1. BaGeP2 (space group I-42d): hybrid DFT (HSE06) computed bandgap 1.21 eV
2. CuS4Se4Zr4 (space group F-43m): hybrid DFT (HSE06) computed bandgap 0.00 eV
3. chalcopyrite cadmium germanium diphosphide (space group I-42d): hybrid DFT (HSE06) computed bandgap 1.72 eV [expt.: band gap 1.8 eV]
4. CoGeNi, (10-10)-oriented slab, around 11 Å in thickness, indices relative to the ordered structure's axes, outermost Co exchanged for Ru: DFT (r2SCAN) computed bandgap 0.00 eV
5. diindium trisulfide (space group R-3c), (11-20)-oriented surface, thickness t = 13.1 Å: HSE12s computed bandgap 1.45 eV [expt.: bulk In2S3 (I41/amd): band gap 2.12 eV (powder, optical characterisation)]
6. P2PdRb2 (space group Cmcm), (100)-oriented surface, thickness t = 6.5 Å: hybrid DFT (HSE06) computed bandgap 1.04 eV
7. CsCuSe (space group Cmcm), (100)-oriented surface, thickness t = 5.4 Å: DFT (PBEsol) computed bandgap 1.24 eV
8. V8Mo (space group I4/mmm), (100) surface, 4.5 Å film: DFT (PBEsol) computed bandgap 0.00 eV
9. Rh2MoO6 (space group P42/mnm), (001) surface, 4.5 Å film: HISS (remark: doubtful) computed bandgap 2.12 eV
10. Cs4Mg2Pb2AsP3 (space group Fmm2): hybrid DFT (HSE06) computed bandgap 0.00 eV
11. IrRh2Zn3Zr3 (space group P-62m), (10-10)-oriented surface, thickness t = 18.8 Å: DFT (PBEsol) computed bandgap 0.00 eV
12. CuSr (space group C2/m): DFT (PBEsol) computed bandgap 0.00 eV
13. Ag8Au (space group I4/mmm), (110)-oriented surface, thickness t = 12.2 Å: hybrid DFT (HSE06) computed bandgap 0.00 eV
14. CoNi4Pd2Pt2 (space group Imm2): LDA (VWN) computed bandgap 0.00 eV
15. Ge2Pd7Sc, (100)-oriented slab, around 8 Å in thickness, indices relative to the ordered structure's axes, outermost Pd exchanged for Cu: hybrid DFT (HSE06) computed bandgap 0.00 eV
16. C2FSc4 (space group R-3m), (11-20)-oriented surface, thickness t = 8.2 Å: hybrid DFT (HSE06) computed bandgap 0.00 eV
17. AsBrS (space group P21/m), two-dimensional (2D) nanosheet, N = 2 layers: r2SCAN+D3(BJ)-ATM computed bandgap 1.61 eV [expt.: bulk AsBrS (phase not stated): optical gap 2.67 eV (absorption edge)]
18. MnFe6Al5 (space group Cmmm): DFT (r2SCAN) (remark: doubtful: it relaxed to a cell whose proportions differ from the given one's by over 8%) computed bandgap 0.00 eV
19. CoGeSiTi (space group Pmn21): hybrid DFT (HSE06) computed bandgap 0.00 eV
20. Au4GaSnSb2 (space group I4/mmm), (100) surface, 8.4 Å film: DFT (PBEsol) computed bandgap 0.00 eV
21. D022 MoNi3, (100)-oriented surface, thickness t = 7.1 Å: HISS computed bandgap 0.00 eV
22. CoFeNi4 (space group Pmm2), (110)-oriented surface, thickness t = 8.0 Å: hybrid DFT (HSE06) computed bandgap 0.00 eV
23. Co2NbTe3 (space group P21/m): DFT-LDA computed bandgap 0.00 eV
24. ordered PbSe0.5Te0.5 (space group P2/m): HSE12 computed bandgap 0.98 eV [expt.: PbSe0.5Te0.5 (alloy, Fm-3m): band gap 0.3 eV (300 K, optical gap)]
25. NiPt2Ru3 (space group P3m1), (11-20)-oriented surface, thickness t = 5.4 Å: hybrid DFT (HSE06) computed bandgap 0.00 eV
26. Al3GaInSb5 (space group R3m), (11-20)-oriented surface, thickness t = 8.8 Å: hybrid DFT (HSE06) computed bandgap 1.28 eV
27. BrNZn2 (space group Pna21), (100)-oriented surface, thickness t = 15.5 Å: DFT (PBEsol) computed bandgap 1.51 eV [expt.: bulk BrNZn2 (Pna21): band gap 3.28 eV]
28. IrLu4O12Sc2 (space group P1): hybrid DFT (HSE06) computed bandgap 2.03 eV
29. In2SeTi6 (space group Fm-3m): r2SCAN+SOC computed bandgap 0.20 eV
30. Sr2SiO4 (space group Fddd), (010) surface, 10.2 Å film: hybrid DFT (HSE06) computed bandgap 3.93 eV
31. AuPd2Si4 (space group R-3m), (10-11)-oriented surface, thickness t = 10.0 Å: rev-vdW-DF2 computed bandgap 0.00 eV
32. Pd2CuIn4 (space group R-3m), (10-11) surface, 7.3 Å film: DFT (r2SCAN) computed bandgap 0.00 eV